DFT results

titanium nickel palladium germanide Ti3NiPd2Ge3 (space group No. 38) by DFT (r2SCAN) → volume 15 Å³ per atom
intermetallic LaPtIn3 (space group No. 107) by DFT (r2SCAN) → volume 25 Å³ per atom
luzonite-type InGa3P4 (space group P-43m) by PET-OMAD-S (machine-learned potential) → volume 21 Å³ per atom
α-cristobalite-like CO2 (space group No. 92) by DFT (r2SCAN) → volume 7 Å³ per atom [measured: CO2 (Pa-3): volume = 14.82 Å³/atom (150 K, diffraction)]
MgPbSeS (space group No. 1) by DFT (r2SCAN) → volume 27 Å³ per atom
YCN2F (space group No. 63) by PET-OMAD-S (machine-learned potential) → volume 12 Å³ per atom
Mg3Zn3S2Te3Se (space group Cm), -2% uniaxial strain along [010] by GAM → volume 28 Å³ per atom
YCu2Sn (space group Fm-3m) by vdW-DF2 → volume 20 Å³ per atom
intermetallic CuAuSn (space group No. 139), +3% [110] uniaxial strain by DFT (r2SCAN) → volume 18 Å³ per atom
intermetallic Mo5WCo2 (space group No. 115) by DFT (PBEsol) → volume 14 Å³ per atom
Zn3Cd3SeTe5 (space group No. 156) by vdW-DF2 → volume 35 Å³ per atom
rock-salt CdS (space group No. 225), -0.5% [110] uniaxial strain by DFT (PBEsol) → volume 20 Å³ per atom [measured: unstrained CdS (F-43m): volume = 24.81 Å³/atom (diffraction)]
potassium lanthanum niobium oxide KLa2NbO6 (space group No. 12), (010) biaxial strain, ε = +3% by PET-OMat-S (machine-learned potential) → volume 17 Å³ per atom
Ag2Ge2Si2As5P (space group No. 1) by DFT (PBEsol) → volume 22 Å³ per atom
Mg2SiS4 (space group No. 227) by DFT (PBEsol) → volume 19 Å³ per atom
intermetallic NbIr2Cu (space group No. 123) by OFR2 → volume 14 Å³ per atom